Simulation summary

Calculations on Ba<sub>3</sub>(AsO<sub>4</sub>)<sub>2</sub> (barium orthoarsenate) (space group R-3m) with HSE06 hybrid DFT yield a calculated E<sub>g</sub>^dir of 6.49 eV and a calculated fundamental gap including spin–orbit effects of 6.27 eV.

Calculations on CsZnScS<sub>3</sub> (space group Cmcm) with HSE06 hybrid DFT yield a calculated E<sub>g</sub>^dir of 3.27 eV and a calculated fundamental gap including spin–orbit effects of 3.20 eV.

Calculations on AgAl<sub>3</sub>As<sub>2</sub>Te<sub>2</sub> (space group P-4m2) with r2SCANh yield a calculated E<sub>g</sub>^dir of 1.78 eV, a calculated fundamental gap including spin–orbit effects of 1.63 eV, a crystallographic density D<sub>x</sub> of 4.66 g cm⁻³ and an energy above the convex hull of competing phases of 35 meV atom⁻¹.

With r2SCAN+rVV10, we obtain for CuZn2AlSe4 (space group I-42m) a calculated E<sub>g</sub>^dir of 1.50 eV.

Calculations on SrLa<sub>2</sub>O<sub>4</sub> (space group Cmce) with HSE06 hybrid DFT yield a calculated E<sub>g</sub>^dir of 4.34 eV, a calculated fundamental gap including spin–orbit effects of 4.17 eV, a crystallographic density D<sub>x</sub> of 5.39 g cm⁻³ and an energy above the convex hull of competing phases of 197 meV atom⁻¹.

With r2SCAN+U, we obtain for MgFeVMo<sub>3</sub>O<sub>14</sub> (space group P2<sub>1</sub>) a calculated E<sub>g</sub>^dir of 2.75 eV and a calculated fundamental gap including spin–orbit effects of 2.70 eV.

Calculations on ZnBeO<sub>2</sub> (space group Pna2<sub>1</sub>) with HSE06 hybrid DFT yield a calculated E<sub>g</sub>^dir of 4.77 eV.

With HSE06 hybrid DFT, we obtain for ScInS3 (space group Fddd) a calculated E<sub>g</sub>^dir of 2.55 eV.

Calculations on LaPaSe<sub>4</sub> (space group R-3m) with r2SCANh yield a calculated E<sub>g</sub>^dir of 2.19 eV, a calculated fundamental gap including spin–orbit effects of 1.93 eV, a crystallographic density D<sub>x</sub> of 6.84 g cm⁻³ and an energy above the convex hull of competing phases of 24 meV atom⁻¹.

With HSE06 hybrid DFT, we obtain for beta-silver aluminum oxide a calculated E<sub>g</sub>^dir of 2.60 eV, a calculated fundamental gap including spin–orbit effects of 2.34 eV, a crystallographic density D<sub>x</sub> of 5.39 g cm⁻³ and an energy above the convex hull of competing phases of 43 meV atom⁻¹. As measured, AgAlO2 (Pna21) has a band gap of 2.83 eV.

With r2SCAN meta-GGA, we obtain for Zr3Ni3Sb4 (space group I-43d) a calculated E<sub>g</sub>^dir of 0.76 eV.

With HSE06 hybrid DFT, we obtain for Ge<sub>3</sub>WO<sub>6</sub> (space group C2/c) a calculated E<sub>g</sub>^dir of 3.42 eV.